As4 S1 Se1 (P-3m1); optB88-vdW; near-Fermi-level density of states (DOS, window half-width ≈ 0.4 eV) 0.403 states/eV per atom
ScAuSi (P-6m2); LDA (remark: doubtful); near-Fermi-level density of states (DOS, window half-width ≈ 0.4 eV) 0.219 states/eV per atom
Fe6 Ge6 Nb1 (P6/mmm), +1.5% shear strain between [1-100] and [0001]; PBE; near-Fermi-level density of states (DOS, window half-width ≈ 0.4 eV) 0.866 states/eV per atom; spin polarisation near the Fermi level -23.74 %; largest local spin magnetic moment μ_spin 1.988 Bohr magnetons; E(ε) − E(0) 0.684 meV/atom; τ 1.073 GPa; vs measured: unstrained Fe6 Ge6 Nb1 (P6/mmm): ordered moment 2.05 μB (for Fe, 2 K, powder neutron diffraction)
ZrTa7C8 (P2/m), at 2.5 GPa; r2SCAN; near-Fermi-level density of states (DOS, window half-width ≈ 0.4 eV) 0.298 states/eV per atom
Ge7 Sn5 (P3), +2.4% shear strain between [0001] and [11-20]; PW91; near-Fermi-level density of states (DOS, window half-width ≈ 0.4 eV) 0.105 states/eV per atom
Hf2 Nb1 O8 V1 (Pmm2); PBEsol; near-Fermi-level density of states (DOS, window half-width ≈ 0.4 eV) 0.248 states/eV per atom; spin polarisation near the Fermi level 69.77 %; largest local spin magnetic moment μ_spin 1.658 Bohr magnetons
ZrTi4V2N7 (R3m); PBE; near-Fermi-level density of states (DOS, window half-width ≈ 0.4 eV) 0.535 states/eV per atom
C5 Pb1 Si5 Sn1 (Cm); SCAN (remark: doubtful); near-Fermi-level density of states (DOS, window half-width ≈ 0.4 eV) 0.213 states/eV per atom
O4 V1 W1 (Pc); r2SCAN (remark: doubtful: the average over energy may be far from the value at the Fermi level itself, and can even change the other way); near-Fermi-level density of states (DOS, window half-width ≈ 0.4 eV) 0.384 states/eV per atom
Ag2 H8 Sn1 Zn1 (P3m1); PBE; near-Fermi-level density of states (DOS, window half-width ≈ 0.4 eV) 0.103 states/eV per atom
Al1 B7 N6 P2 (Pm), at 1 GPa; GFN1-xTB (tight binding); near-Fermi-level density of states (DOS, window half-width ≈ 0.4 eV) 0.180 states/eV per atom
Bi3 Mn2 Rh2 Sb1 (Pm); r2SCAN; near-Fermi-level density of states (DOS, window half-width ≈ 0.4 eV) 0.409 states/eV per atom; largest local spin magnetic moment μ_spin 4.062 Bohr magnetons
La3 O9 Sc1 Ti2 (P4/mmm); r2SCAN; near-Fermi-level density of states (DOS, window half-width ≈ 0.4 eV) 0.399 states/eV per atom
AuPd9In2 (Cmmm), at 6 GPa; LDA (remark: doubtful); near-Fermi-level density of states (DOS, window half-width ≈ 0.4 eV) 0.796 states/eV per atom
RuCu9Al2 (P-3m1), at 2.5 GPa; r2SCAN; near-Fermi-level density of states (DOS, window half-width ≈ 0.4 eV) 0.449 states/eV per atom
N2 Ta1 V1 (P-6), +1.5% uniaxial strain along [1-100]; LDA; near-Fermi-level density of states (DOS, window half-width ≈ 0.4 eV) 0.250 states/eV per atom